Crystal	Space group	System	Theory	Remark	Result	lab value
copper germanium telluride (Cu2GeTe3)	Cm	-	PET-MAD-S 1.6 (machine-learned potential)	-	bulk modulus B 53 GPa	-
NbW2S3TeSe2	Cm	-	vdW-DF	-	DOS within ~0.4 eV of EF 0.326 states/eV per atom	-
In2Ga4Te5Se	Cm	-	PET-OMAD-S+D3(BJ) (machine-learned potential)	-	E_f -0.28 eV atom⁻¹	-
AuPSe4	P-1	point defect Ge(P), 1 out of 6	r2SCAN+D3(BJ)	-	substitution energy 0.32 eV	-
Co3In2O8	C2/m	-	PET-OMat-S (machine-learned potential)	-	volume 10.7 Å³ per atom	-
YAu2Al2	I4/mmm	neutral Al vacancy, 25-atom cell	DFT-r2SCAN	-	avg. 1NN radial relaxation around the defect (+ outward, − inward) -0.044 Å; maximum atomic displacement in the host lattice 0.087 Å	-
CsNaCuP	P21/m	point defect Si(P), 1 out of 8	r2SCANh	-	theoretical ε(lowest unoccupied) − ε(highest occupied) 0.775 eV; net magnetic moment of the simulation cell (spin only) 1 μ_B; maximum site-projected spin moment 0.182 μ_B	-
NaRhF6	Fm-3m	O substituting for F, 16.7% O	DFT-HSE06	-	net magnetic moment of the simulation cell (spin only) 3 μ_B; maximum site-projected spin moment 1.145 μ_B	-
rock-salt PbTe	Fm-3m	(110) surface, 9.1 Å film	DFT-r2SCAN	-	mean distance to the closest neighbouring atom 3.060 Å; distance between the top and bottom atomic planes of the slab 7.165 Å; shortest interatomic distance 3.053 Å	-
ordered Mg0.5Hg0.5S	I-42d	point defect Cl(S), 1 out of 16	DFT-PBEsol	-	substitution energy 0.09 eV	-
HfTi2V2N5	I4/mmm	-	DFT-PBEsol	-	theoretical band gap 0.00 eV	-
covellite CuS	P63/mmc	neutral Cu vacancy (4-fold site), 36-atom cell, S-rich	DFT-PBEsol	-	defect formation energy 0.33 eV	-
Ti3Cu2	I4/mmm	(110) surface, 4.3 Å film	DFT-r2SCAN	-	E_vac − EF 4.38 eV	-
MnNiSn	P63/mmc	(10-10) surface, 11.2 Å film	MACE-MPA-0 (machine-learned potential)	-	E_surf 1.32 J/m²	-
FeCuO3	R-3	(0001) surface, 4.5 Å film	r2SCAN+rVV10	not the ground state; doubtful: it includes the strain energy of another functional's geometry	E_surf 0.79 J/m²	-
Ba2SrB2O6 (100)	C2/m	film 8.5 angstroms in thickness	DFT-HSE06	-	E_surf 0.77 J/m²	-
SnWMoS6	Cm	-	r2SCAN+rVV10	doubtful: it includes the strain energy of another functional's geometry	E_f -0.64 eV atom⁻¹	-
ordered W0.8Mo0.2 (100)	I4/m	film 10.6 angstroms in thickness	PBEsol+DMFT	-	largest local d moment surviving at long times in the paramagnet 0.122 μ_B; largest instantaneous d-shell moment m_inst 1.772 μ_B; quasiparticle mass enhancement factor m*/mb 1.031	-
YPt2Pd3 (0001)	R-3m	film 7.0 angstroms in thickness	DFT-PBEsol	doubtful	DOS within ~0.2 eV of EF 1.035 states/eV per atom	-
Sc2Zn2Sn	P4/mbm	-	DFT-HSE06	doubtful	DOS within ~0.2 eV of EF 0.323 states/eV per atom	-
CaTcF6	Fm-3m	-	DFT-PBEsol	-	bulk modulus B 62 GPa	-
BeZnS2	Pmn21	(010) surface, 14.5 Å film	HSE12s	-	theoretical band gap 3.95 eV	-
Co3Pd (10-10)	P63/mmc	film 8.9 angstroms in thickness	DFT-r2SCAN	-	DOS within ~0.2 eV of EF 0.602 states/eV per atom; spin polarization near the Fermi level -62.20 %; maximum site-projected spin moment 2.135 μ_B	-
ordered Cd0.8Zn0.2S0.6Se0.4	Cm	-	DFT-HSE06	-	theoretical Eg (direct) 1.815 eV	-
TiAuZn2	-	thin film exposing the (110) face, around 9 angstroms thick, outermost zinc swapped out for cadmium	rVV10	-	DOS within ~0.2 eV of EF 0.600 states/eV per atom	-
barytocalcite Ba0.5Ca0.5CO3	-	-	DFT-r2SCAN	-	unit cell dimension a 6.541 Å; length of lattice vector b 5.248 Å; unit-cell parameter c 8.092 Å; ρ_calc 3.703 g/cm³; mean distance to the closest neighbouring atom 1.532 Å; conventional unit cell angle β 106.2 deg	a = 6.55, b = 5.244, c = 8.109 Å (barytocalcite, monoclinic, single crystal, 293 K, single-crystal XRD, on the paper's own axes), density 3.65 g/cm³ (barytocalcite)
ordered Al0.5In0.5Se	Cm	-	rev-vdW-DF2	-	bulk modulus B 27 GPa	-
Mg4VO5 (001)	I4/m	film 4.2 angstroms in thickness	DFT-HSE06	not the ground state	E_vac − E_VBM 2.97 eV	-
WCo	P63/mmc	point defect Ni(Co), 1 out of 18	DFT-PBEsol	-	substitution energy 0.12 eV	-
Sc2Se2Te (100)	Immm	film 7.8 angstroms in thickness	DFT-r2SCAN	-	theoretical Eg (direct) 1.172 eV	-
tin dioxide (SnO2)	Fd-3m	(001) face, film 11.2 angstroms in thickness	DFT-PBEsol	-	E_vac − E_VBM 6.39 eV	SnO2 (rutile, P42/mnm): ionisation energy 8.5 eV
Co11Pb3Si2	P4/mmm	-	DFT-PBEsol	-	isotropic shear modulus μ (Hill approximation) 41.17 GPa; Young's modulus (Voigt–Reuss–Hill average) 114.6 GPa; highest Γ-point phonon frequency of the simulation cell 409.7 cm^-1; νH 0.392	-